First-principles data

According to AK13, a neutral As-on-Ga antisite defect (As_Ga) (site 1 of 4) in ordered Ga₀.₅Al₀.₅As₀.₁₂₅Sb₀.₈₇₅ (P1, no. 1) (32-atom cell) has a theoretical largest gap near E_F of 0.678 eV and a theoretical energy gap between occupied and unoccupied states of 0.678 eV.
At the MS-B86bl level, a neutral Ba interstitial (Baᵢ) in NaBa₄CuC₂O₁₀ (I4̄2m, no. 121) (36-atom cell) (remark: doubtful) shows a theoretical largest gap near E_F of 1.921 eV.
At the DD-r2SCANH level, a substitutional P impurity at the S site (P_S) (next to 2 Ac, 3 Na and 1 Y) in Na₂AcYS₄ (P2/m, no. 10) (1 in 16) (remark: doubtful) shows a theoretical largest gap near E_F of 1.795 eV.
In the lab, undoped AlN (zincblende, F-43m) shows a band gap of 5.34 eV. At the r²SCAN level, a substitutional Ru impurity at the Al site (Ru_Al) in zinc blende aluminum nitride (12.5% Ru) (remark: doubtful: the run may have ended in a false, metastable or unconverged electronic or spin state) shows a theoretical largest gap near E_F of 1.892 eV and a theoretical energy gap between occupied and unoccupied states of 0.000 eV.
At the r²SCAN level, a neutral Cs-on-Rb antisite defect (Cs_Rb) (site 1 of 3) in ordered Cs₀.₅Rb₁.₅CdSn (Pm, no. 6) (32-atom cell) shows a theoretical largest gap near E_F of 0.381 eV and a theoretical energy gap between occupied and unoccupied states of 0.381 eV.
At the B1WC level, K₂PtTe₂ (C2/m, no. 12) shows a theoretical largest gap near E_F of 1.628 eV and a theoretical energy gap between occupied and unoccupied states of 1.628 eV.
According to mBEEF, Sr substituting for Zr (8-fold site) in Zr3GeO8 (I-42m) (1 in 6) has a theoretical largest gap near E_F of 4.217 eV and a theoretical energy gap between occupied and unoccupied states of 0.156 eV.
According to r²SCAN, a substitutional Na impurity at the Pb site (Na_Pb) (site 4 of 4) in Pb₇STe₆ (C2/m, no. 12) (1 in 21) has a theoretical largest gap near E_F of 1.064 eV and a theoretical energy gap between occupied and unoccupied states of 0.000 eV.
When InTe (I4/mcm) is measured, the band gap is 0.22 eV (polycrystal, optical absorption). According to r2SCAN+D3(BJ), InTe (indium monotelluride) (C2/m, no. 12) has a theoretical largest gap near E_F of 1.171 eV and a theoretical energy gap between occupied and unoccupied states of 1.171 eV.
At the evGW@r2SCAN level, ordered Ga₀.₇₅Al₀.₂₅P₀.₃₇₅As₀.₆₂₅ (Pm, no. 6) shows a theoretical largest gap near E_F of 1.896 eV and a theoretical energy gap between occupied and unoccupied states of 1.896 eV.
According to HISS, a substitutional Nb impurity at the Al site (Nb_Al) (site 3 of 3) in Al₄CO₄ (aluminum tetraoxycarbide) (Cmc2₁, no. 36) (6.25% Nb) (remark: doubtful) has a theoretical largest gap near E_F of 2.463 eV.
At the LC-ωPBE level, ordered BeGeP₀.₅As₁.₅ (C2, no. 5) shows a theoretical largest gap near E_F of 5.700 eV and a theoretical energy gap between occupied and unoccupied states of 5.700 eV.
According to HISS, a neutral O vacancy (2-fold site) in alpha-FeSO4 (Cmcm) (36-atom cell) (remark: doubtful) has a theoretical largest gap near E_F of 5.132 eV.
At the SOGGA level, Ruddlesden-Popper Ba₂ZrO₄ (I4/mmm, no. 139) shows a theoretical largest gap near E_F of 3.003 eV and a theoretical energy gap between occupied and unoccupied states of 3.003 eV.
At the optB88-vdW level, a substitutional Zn impurity at the Cu site (Zn_Cu) in BaCuPS₄ (I4̄, no. 82) (1 in 4) shows a theoretical largest gap near E_F of 1.444 eV and a theoretical energy gap between occupied and unoccupied states of 0.000 eV.
According to HSE, Li₅NBr₂ (Immm, no. 71) has a theoretical largest gap near E_F of 3.336 eV and a theoretical energy gap between occupied and unoccupied states of 3.336 eV.
Experiment gives undoped AgAlO2 (R-3m) an optical gap of 3.6 eV (powder, diffuse reflectance). At the HSE level, a substitutional Ir impurity at the Al site (Ir_Al) in delafossite silver aluminate (R3̄m, no. 166) (1 in 7) shows a theoretical largest gap near E_F of 1.994 eV and a theoretical energy gap between occupied and unoccupied states of 1.994 eV.
At the HSE12 level, Fe substituting for Co (site 1 of 2) in LiCoSO4F (P-1) (1 in 4) (remark: doubtful) shows a theoretical largest gap near E_F of 4.473 eV.
According to HSE, a neutral Cd interstitial (Cdᵢ) in ordered Cd₀.₆Zn₀.₄S (Imm2, no. 44) (30-atom cell) has a theoretical largest gap near E_F of 1.463 eV and a theoretical energy gap between occupied and unoccupied states of 1.006 eV.
According to LDA, a substitutional Cl impurity at the Se site (Cl_Se) (site 1 of 3) in SeS (selenium monosulfide) (P1, no. 1) (1 in 12) has a theoretical largest gap near E_F of 0.408 eV and a theoretical energy gap between occupied and unoccupied states of 0.279 eV.
Experimentally, Zn4B6O13 (I-43m) has a band gap of 5.71 eV (UV cutoff edge in transmission). At the SCAN+rVV10 level, Zn₄B₆O₁₃ (I4̄3m, no. 217) shows a theoretical largest gap near E_F of 3.971 eV and a theoretical energy gap between occupied and unoccupied states of 3.971 eV.
According to SCAN0, a substitutional Hg impurity at the Tl site (Hg_Tl) in SrTl₂O₂ (R3̄m, no. 166) (1 in 14) (remark: doubtful) has a theoretical largest gap near E_F of 1.866 eV.
At the PBE0-1/3 level, a neutral H interstitial in CsVS2O8 (P-3) (36-atom cell) (remark: doubtful) shows a theoretical largest gap near E_F of 3.335 eV.
At the HSE level, the neutral N vacancy (V_N) (site 7 of 7) in YSc₅InN₇ (Cm, no. 8) (28-atom cell) shows a theoretical largest gap near E_F of 1.223 eV and a theoretical energy gap between occupied and unoccupied states of 0.000 eV.
According to LDA, SnPt₂S₄Se₂ (P3m1, no. 156) has a theoretical largest gap near E_F of 0.352 eV and a theoretical energy gap between occupied and unoccupied states of 0.352 eV.
At the PBE0 level, Rb₃AlF₆ (I4/m, no. 87) shows a theoretical largest gap near E_F of 9.353 eV and a theoretical energy gap between occupied and unoccupied states of 9.353 eV.
According to GW (G₀W₀@r2SCAN), Nb substituting for S in SO3 (P21/c) (1 in 8) (remark: doubtful) has a theoretical largest gap near E_F of 4.367 eV.
At the HSE level, a substitutional Ag impurity at the Pt site (Ag_Pt) in Ti₂Pt₂InBi (Fdd2, no. 43) (1 in 8) (remark: doubtful) shows a theoretical largest gap near E_F of 0.661 eV.
According to LDA, CaSn₂O₄ (Imma, no. 74) has a theoretical largest gap near E_F of 1.494 eV and a theoretical energy gap between occupied and unoccupied states of 1.494 eV.
When MgTiO3 (R-3) is measured, the band gap is 3.7 eV (298 K). At the PBEsol+SOC level, geikielite (magnesium titanate) (R3̄, no. 148) shows a theoretical largest gap near E_F of 3.592 eV and a theoretical energy gap between occupied and unoccupied states of 3.592 eV.
At the GGA-PBEsol level, HZn2PO5 (P-1) shows a theoretical largest gap near E_F of 3.315 eV and a theoretical energy gap between occupied and unoccupied states of 3.315 eV.
At the sX-LDA level, spinel zinc gallate (Fd3̄m, no. 227) shows a theoretical largest gap near E_F of 4.365 eV and a theoretical energy gap between occupied and unoccupied states of 4.365 eV.